[hybrid DFT (HSE06)] intermetallic PtNiCu6 [No. 12], (010) slab, slab thickness = 9.1 Å: calculated band-gap energy = 0.00 eV
[DFT (PBEsol)] platinum boride (Pt2B) [No. 194], (10-11) slab, slab thickness = 9.8 Å: nearest-neighbor distance averaged over all atoms = 2.102 Å, slab thickness between the outermost nuclei = 8.596 Å, minimum interatomic distance = 2.061 Å
[DFT (LDA)] intermetallic Sc3Co2In4 [No. 174], point defect Co_{Sc}^{0}, 27-atom supercell, referenced to the pure elements (remark: doubtful: it includes the strain energy of another functional's geometry): E_form = 3.01 eV
[optB88-vdW] barium magnesium fluoride (Ba2MgF6) [No. 164], (10-10) slab, slab thickness = 14.9 Å: CBM depth below vacuum = 1.01 eV
[DFT (r2SCAN)] GeBi2Se4 [R-3m], sheet, 1 layer: CBM depth below vacuum = 4.78 eV
[OFR2] titanium nickel sulfide (Ti3NiS6) [No. 163], point defect Zr_{Ti} (site 2 of 2), substituted fraction x = 1/12: ΔE_sub = -0.28 eV
[rVV10] PtSe2Br2 [No. 12]: bulk modulus K = 34 GPa
[DFT (r2SCAN)] intermetallic CoPd3 [No. 194]: magnetic moment = 0.78 μ_B/atom [measured: CoPd3 (alloy, Fm-3m): saturation moment per atom 0.85 μB (magnetic induction)]
[SevenNet-l3i5 (machine-learned potential)] Sc2V2GeSi [No. 99], point defect Ga_{Ge}, substituted fraction x = 1/4: ΔE_sub = 0.97 eV
[rVV10] zirconium vanadium telluride (Zr3VTe8) [No. 166], two-dimensional crystal, N = 2 layers: energy of cleavage = 0.41 J/m²
[optPBE-vdW] manganese gallium germanide (Mn8Ga3Ge) [No. 38]: magnetic moment = 1.95 μ_B/atom
[r2SCAN+D3(BJ)] MoB3 [R-3m], C substituting for B, 1 in 24: ΔE_sub = 1.13 eV
[DFT (r2SCAN)] intermetallic FePt6Cu [No. 123], point defect Ru_{Fe}, substituted fraction x = 1/4: density of states N(E) averaged over approximately EF ± 0.4 eV = 0.820 states/eV per atom, spin polarization near the Fermi level = -3.57 %, cell spin magnetic moment = 16.98 Bohr magnetons, maximum spin magnetic moment on a single atom = 3.579 Bohr magnetons
[r2SCAN+SOC] intermetallic Ta3Mo2 [No. 139], (110) slab, slab thickness = 4.5 Å: work function Φ = 4.60 eV
[rev-vdW-DF2] 2H-WTe2 [P63/mmc], sheet, 3 layers: CBM depth below vacuum = 3.92 eV
[PET-MAD-S 1.6 (machine-learned potential)] rhodium zinc tin silicide (Rh4Zn2SnSi) [No. 123], point defect Sb_{Sn}, substituted fraction x = 1/4: ΔE_sub = 0.53 eV